Simulation summary

compound; space group; system; theory; remark; result; experiment
Ta₂MoCo; Fm3̄m; (110) face, 4.4-Å-thick slab; DFT-PBE; -; density of states within about 0.2 eV of the Fermi energy 1.304 states/eV per atom; -
Hf₃Sb₂S₃; P6̄2m; (101̄0) face, 6.2-Å-thick slab; DFT-r2SCAN; doubtful: it includes the strain energy of another functional's geometry; surface energy per unit area 1.37 J/m^2; -
ordered Mg₀.₅Hg₀.₅I₂; P2₁/m; two-dimensional crystal, 2-layer; PBEsol+D3(BJ); -; IP 6.16 eV; -
B2 NiAl; Pm3̄m; (110) face, 8.1-Å-thick slab; PW91; doubtful: it includes the strain energy of another functional's geometry; surface energy per unit area 1.48 J/m^2; -
TiSi; Cmmm; (100) face, 9.0-Å-thick slab; DFT-PBEsol; -; density of states within about 0.2 eV of the Fermi energy 0.767 states/eV per atom; -
InBPSb; P3m1; (112̄0) face, 5.9-Å-thick slab; DFT-PBE; -; IP 4.85 eV; -
lacunar spinel GaTa₄Se₈; -; (001) face, 10.3-Å-thick slab; MACE-MPA-0 (machine-learned potential); -; surface energy per unit area 0.27 J/m^2; -
Cd3MnTe4; Pmm2; Bi substituting for Te (next to 3 Cd and 1 Mn), 1 in 16; DFT (LDA); -; "net spin magnetization integrated over the cell 1 μB; largest local spin magnetic moment μ_spin 4.633 μB"; -
W₂MoSi₆; C222; Ta on the W site (TaW), 1-in-8 replacement; WC; -; computed highest occupied to lowest unoccupied eigenvalue gap 0.000 eV; -
TiO₂; -; (001) slab, ~9 Å thick; RPBE; -; IP 6.41 eV; -
CuO; P42/mmc; -; BLYP; -; average volume per atom 11.7 A^3/atom; CuO (C2/c): volume 10.11 Å³/atom (diffraction)
InGaSSe; R3m; -; SevenNet-0+D3(BJ) (machine-learned potential); -; K_0 32 GPa; -